1. trirutile nickel tantalate: r²SCAN+U largest atomic moment 1.71 μB, magnetisation 0.00 T, lead of parallel spins over the best other order -4 meV per magnetic atom; vs experiment: ordered moment = 1.93 μB (tri-rutile, for Ni, 2 K, neutron powder diffraction)
2. intermetallic Co2Ni [I4/mmm]: GGA-PBEsol phonon-limited resistivity at 300 K along the best direction 2.10 μΩ cm, mean spin polarisation of a current that phonons alone scatter 93 %, size of the mean spin polarisation of a current that phonons alone scatter 93 %, largest spin polarisation along any direction of a current that phonons alone scatter 95 %
3. elemental silver [I-43d]: r2SCAN meta-GGA magnetic moment 0.00 μB per atom
4. intermetallic RhPdIn2 [Fm-3m]: r²SCAN+rVV10 bulk modulus 160 GPa
5. Hg2In4Pb3 [P-3m1]: r2SCAN meta-GGA magnetic moment 0.00 μB per atom
6. BePt2O5 [Cmcm]: HSE06 hybrid DFT volume 10.7 Å³ per atom
7. iron nickel boride (Fe3Ni3B2) [P21], (10-2)-oriented surface: r2SCAN meta-GGA work function 4.66 eV
8. lead manganese vanadium oxide (PbMnVO5) [Pbam]: r2SCAN meta-GGA bulk modulus 121 GPa